Computed values

[r2SCAN+D3(BJ)] gamma-H₄NI: volume = 13 Å^3/atom
[MACE-MPA-0+D3(BJ) (machine-learned potential)] perovskite YGaO₃ (Pnma): volume = 11 Å^3/atom
[DFT-PBEsol] CdMgZnO₃ (Cmc2₁): volume = 13 Å^3/atom
[rigid-ion Morse (force field)] Ba₅SrTiO₈ (Immm): volume = 20 Å^3/atom
[rVV10] Sn₂PtS₆ (C2/m): volume = 22 Å^3/atom
[MACE-MPA-0 (machine-learned potential)] IrRhCoNi (R3m): volume = 13 Å^3/atom
[DFT-r2SCAN] Ta₂Si (ditantalum silicide) (Pnma): volume = 16 Å^3/atom
[DFT-HSE06] Li2TlICl2 (I-42m): volume = 27 Å^3/atom
[EAM (force field)] L1₂-ordered Pt₃Ag: volume = 15 Å^3/atom [measured: volume 14.83 Å³/atom (diffraction)]
[DFT-PBEsol] MgYPd₄Sn₂ (R-3m): volume = 18 Å^3/atom
[EAM (force field)] Ta3Al (Cmcm) (remark: doubtful: it relaxed to a cell whose proportions differ from the given one's by over 8%): volume = 18 Å^3/atom
[DFT-PBEsol] NaLiV2Se4 (C2/m): volume = 17 Å^3/atom
[PET-OMat-S (machine-learned potential)] FeCo₂Ga₄ (I4/mmm): volume = 13 Å^3/atom
[MACE-MPA-0+D3(BJ) (machine-learned potential)] wurtzite mercury(II) telluride: volume = 35 Å^3/atom [measured: HgTe (F-43m): volume 33.50 Å³/atom (diffraction)]
[DFT-PBEsol] Ca₃Ni₂Ga₃ (C2/m): volume = 20 Å^3/atom
[PET-OMat-S (machine-learned potential)] Sn3Ge3S4Te2 (Cm): volume = 26 Å^3/atom
[SevenNet-l3i5 (machine-learned potential)] Fe₂Si₈As₃P₅ (P1): volume = 17 Å^3/atom
[DFT-HSE06] GaAlAsSb (Pmm2): volume = 26 Å^3/atom
[PET-OMat-S (machine-learned potential)] VWIr₂ (Imma): volume = 15 Å^3/atom
[DFT-PBEsol] Ag₂ZrCl₆ (R-3): volume = 24 Å^3/atom
[DFT-r2SCAN] AlGe₂Sb (I-42d): volume = 26 Å^3/atom
[DFT-HSE06] BaCaZnNSb (P2₁/m): volume = 25 Å^3/atom
[DFT-PBEsol] NaBe₂Zn₂P₃ (C2/m): volume = 16 Å^3/atom
[DFT-PBEsol] Pt₂AuCu₃Pd₂ (Fmmm): volume = 14 Å^3/atom
[DFT-r2SCAN] InI₂ (indium(I) tetraiodoindate(III)) (Pnna): volume = 45 Å^3/atom [measured: volume 42.98 Å³/atom (diffraction)]
[MACE-MPA-0 (machine-learned potential)] Al₂B₃P₄As (Cm): volume = 15 Å^3/atom
[DFT-HSE06] Cd₂Si₂SbAs₃ (C2): volume = 25 Å^3/atom
[WC] Ba₂SrMg₃O₆ (C2): volume = 16 Å^3/atom
[DFT-HSE06] BaIrRhGa₅ (C2/m): volume = 20 Å^3/atom
[PET-OMat-S (machine-learned potential)] Ag2MnCr2S6 (C2/m): volume = 21 Å^3/atom
[SevenNet-0 (machine-learned potential)] L21 MnRu₂Sn (remark: not the ground state): volume = 15 Å^3/atom
[DFT-PBEsol] InSn3Se4 (P4/mmm): volume = 26 Å^3/atom